When IrNbS₄ in Pmn2₁ is calculated with r²SCAN+rVV10, the V/N is 19 Å³ per atom.
We ran r²SCAN+U on La₁₁O₂₆V₄ in P1̄ and found that its V/N is 16 Å³ per atom.
We ran r²SCAN on a random alloy of Ca₀.₆₅Sr₀.₃₅MoO₄ in I4₁/a and found that its V/N is 14 Å³ per atom.
When AlNa₃S₃ in P2₁/c is calculated with r²SCAN, the V/N is 22 Å³ per atom.
When a random alloy of Cu₂V₀.₅As₁.₅O₇ in C2/c is calculated with r²SCAN, the V/N is 13 Å³ per atom.
When BrPuS in Pmmn is calculated with r²SCAN+rVV10, the V/N is 30 Å³ per atom.
We ran r²SCAN+rVV10 on K₂Na₃P₃Si in Pnma and found that its V/N is 25 Å³ per atom. Experiment gives it a volume of 25.05 Å³/atom (diffraction).
When copper(II) chromate (CuCrO₄) in Imma is calculated with r²SCAN+rVV10, the V/N is 12 Å³ per atom.
We ran r²SCAN+rVV10 on As₂CuIn₃Se₂ in P4̄m2 and found that its V/N is 26 Å³ per atom.
We ran r²SCAN on As₂BiMnO₈ in Imm2 and found that its V/N is 13 Å³ per atom.
When a random alloy of Zr₀.₅Y₀.₅N in Fm3̄m is calculated with r²SCAN, the V/N is 13 Å³ per atom.
When Cl₄OReTl in C2/m is calculated with r²SCAN+rVV10, the V/N is 23 Å³ per atom.
We ran r²SCAN on a random alloy of Ba₃Nb₀.₅As₁.₅O₈ in R3̄m and found that its V/N is 16 Å³ per atom.
When AgGaMg₂S₄ in I4̄2m is calculated with r²SCAN, the V/N is 22 Å³ per atom.
We ran r²SCAN on cubic zirconium nitride and found that its V/N is 12 Å³ per atom. Measurements on it find a volume of 11.99 Å³/atom (diffraction).
When As₂BaO₆ in C2/c is calculated with r²SCAN, the V/N is 14 Å³ per atom.
When a random alloy of CdZnS (75% Cd) in P6₃mc is calculated with r²SCAN+rVV10, the V/N is 23 Å³ per atom.
When a random alloy of Bi₈Te₄.₅Se₄.₅ in R3̄m is calculated with r²SCAN+rVV10, the V/N is 32 Å³ per atom.
We ran r²SCAN on BiO₆VZn₂ in P1̄ and found that its V/N is 13 Å³ per atom.
When a random alloy of RuSi₀.₂₃₃Hf₀.₇₆₇ in Pm3̄m is calculated with r²SCAN, the V/N is 16 Å³ per atom.
When a random alloy of AuAlGa in Fm-3m is calculated with r²SCAN, the V/N is 18 Å³ per atom.
We ran r²SCAN+rVV10 on AlAuTe₂ in Pccm and found that its V/N is 31 Å³ per atom.
We ran r²SCAN on a random alloy of NiSi0.5Ge0.5 in Pnma and found that its V/N is 13 Å³ per atom.
We ran r²SCAN+rVV10 on Ba₄CuPt in P2/m and found that its V/N is 45 Å³ per atom.